compound; space group; system; functional; cell volume per atom [Å^3/atom]; lab value
Zr₃MoC₄; C2/m; -; MACE-MPA-0 (machine-learned potential); 12.3; -
ordered Sn₀.₁₂₅Si₀.₃₇₅Ge₀.₅; P3m1; -; DFT (PBEsol); 22.9; -
CsLaTi₂O₆; P4/mmm; -; DFT (PBE); 12.9; -
InGa3Sb4; R3m; -; r2SCAN meta-GGA; 30.4; -
KTe; P-62m; -; optB88-vdW; 43.0; volume 43.66 Å³/atom (diffraction)
ordered Sn₀.₅Ge₀.₂₅Si₀.₂₅O₂; I4̄; -0.8% biaxial strain parallel to (110); DFT (PBEsol); 10.0; -
ordered Ge₀.₅Si₄.₅C₂; Cm; +1.5% biaxial strain parallel to (100); PET-MAD-S 1.6 (machine-learned potential); 14.3; -
MgGePb2N4; Aem2; -; PET-OMat-S (machine-learned potential); 15.7; -
ordered Ga₀.₅Al₁.₅O₃; R3; +1.6% biaxial strain parallel to (0001); DFT (PBE); 9.3; -
IrCoAl₄; Cmmm; under uniaxial strain of +0.75% in the [100] direction; MACE-MPA-0 (machine-learned potential); 16.1; -
Li2TaNbO6; Fm-3m; at 5 GPa; DFT (PBEsol); 11.8; -
PtGe3Se3Te; P4/mmm; -; DFT (PBEsol); 20.9; -
hcp lithium; P6₃/mmc; -; DFT (PBEsol); 19.8; volume 21.34 Å³/atom (78 K, diffraction)
AlB2-type magnesium diboride; P6/mmm; under uniaxial strain of +1.5% in the [11̄00] direction; PBE+D4; 9.5; unstrained MgB2 (P6/mmm): volume 9.68 Å³/atom (diffraction)
cobalt aluminide; P2₁3; -; r2SCAN meta-GGA; 11.8; -
CaCu₅; P6/mmm; -; DFT-LDA; 13.9; -